{"compound": "AlInCdSe3Te", "space_group": "P1", "method": "vdW-DF3-opt2", "volume [Å³ per atom]": 28.6}
{"compound": "Bi2SiO5", "space_group": "Cmc21", "method": "SevenNet-l3i5+D3(BJ) (machine-learned potential)", "volume [Å³ per atom]": 13.9}
{"compound": "zinc hexafluorosilicate", "space_group": "Fm-3m", "method": "SevenNet-0 (machine-learned potential)", "volume [Å³ per atom]": 13.1}
{"compound": "Al4CuCaGe2", "space_group": "R-3m", "method": "r2SCAN+rVV10+SOC", "volume [Å³ per atom]": 19.1}
{"compound": "NiRu2Hf3", "space_group": "P4/mmm", "method": "DFT-PBEsol", "volume [Å³ per atom]": 16.2}
{"compound": "Mn2GeTe4", "space_group": "I-42m", "method": "DFT (r2SCAN)", "remark": "doubtful: it relaxed to a cell whose proportions differ from the given one's by over 8%", "volume [Å³ per atom]": 33.2}
{"compound": "Bi2Ca2Sr2S", "space_group": "I4/mmm", "method": "PET-OMat-S (machine-learned potential)", "volume [Å³ per atom]": 34.5}
{"compound": "paramontroseite vanadium dioxide", "space_group": "Pnma", "system": "-2.4% (010) biaxial strain", "method": "r2SCAN+rVV10", "volume [Å³ per atom]": 9.9, "experiment": "unstrained VO2 (Pnma): volume = 11.21 Å³/atom (diffraction)"}
{"compound": "Fe2LaGe2", "space_group": "I4/mmm", "system": "-0.8% [100] uniaxial strain", "method": "hybrid DFT (HSE06)", "volume [Å³ per atom]": 16.9}
{"compound": "Al5P2AsN2", "space_group": "I-4m2", "system": "at 1.5 GPa", "method": "r2SCAN+D4", "volume [Å³ per atom]": 15.7}
{"compound": "PdPt4", "space_group": "R-3m", "method": "EAM (force field)", "volume [Å³ per atom]": 14.9}
{"compound": "AgLuFr2I3Br3", "space_group": "Fmm2", "method": "OFR2", "volume [Å³ per atom]": 37.6}
{"compound": "Ca6La3SrBa2", "space_group": "I4mm", "method": "HISS", "volume [Å³ per atom]": 47.9}
{"compound": "Ag2MgGeSSe3", "space_group": "Cm", "method": "MACE-MPA-0 (machine-learned potential)", "volume [Å³ per atom]": 25.9}
{"compound": "Zn2BeSTeSe", "space_group": "C2", "method": "DFT (r2SCAN)", "volume [Å³ per atom]": 21.5}
{"compound": "Hf2Ge", "space_group": "I4/mcm", "method": "DFT (LDA)", "volume [Å³ per atom]": 18.3}
{"compound": "AgAuCaSr", "space_group": "F-43m", "method": "r2SCAN+SOC", "volume [Å³ per atom]": 26.2}
{"compound": "NiCu2GeS4", "space_group": "I-4", "method": "DFT-PBEsol", "volume [Å³ per atom]": 17.2}
{"compound": "CuAgZr2", "space_group": "P4mm", "method": "DFT-PBEsol", "volume [Å³ per atom]": 18.1}
{"compound": "SbTe2Se3", "space_group": "Pm", "method": "r2SCAN+SOC", "volume [Å³ per atom]": 28.8}
{"compound": "Ga3BP3Sb", "space_group": "Amm2", "method": "PET-OMat-S (machine-learned potential)", "volume [Å³ per atom]": 20.3}
{"compound": "ordered ScNiGe0.5Si0.5", "space_group": "P-6m2", "method": "DFT-PBEsol", "volume [Å³ per atom]": 14.9}
{"compound": "CuCaAsN", "space_group": "P4/nmm", "method": "BEEF-vdW", "volume [Å³ per atom]": 16.5}
{"compound": "Cs4Br2IClF4", "space_group": "Amm2", "method": "hybrid DFT (HSE06)", "volume [Å³ per atom]": 32.8}